QSGW with the vertex gives α-GaF3 (based on the r2SCAN crystal structure) a calculated band gap of 11.69 eV. Measurements on it find a band gap of 9.8 eV.
PBE+D3 gives delta-Y2S3 (space group P21/m) a calculated band gap of 1.42 eV. Experiment gives it a band gap of 2.58 eV (monoclinic).
BLYP predicts that BiMg2VO6 (space group Pnma) has a calculated band gap of 3.20 eV.
B3LYP gives calcite CaCO3 a calculated band gap of 7.33 eV.
HSE06, corrected for spin-orbit coupling gives alpha-SnO (space group P4/nmm) a calculated band gap of 0.74 eV. Experiment gives SnO (P4/nmm) a band gap of 0.7 eV (indirect, optical absorption).
TASK predicts that Li2In2GeSe6 (space group Cc) (based on the r²SCAN-rVV10 crystal structure) has a calculated band gap of 2.28 eV. Experimentally, it has a band gap of 2.3 eV (powder).
RPBE predicts that LiV3O8 (space group P21/m) has a calculated band gap of 1.54 eV.
G0W0 from r2SCAN predicts that alpha-GeS (based on the r²SCAN-rVV10 crystal structure) has a calculated band gap of 1.84 eV. As measured, it has a band gap of 1.77 eV (B16).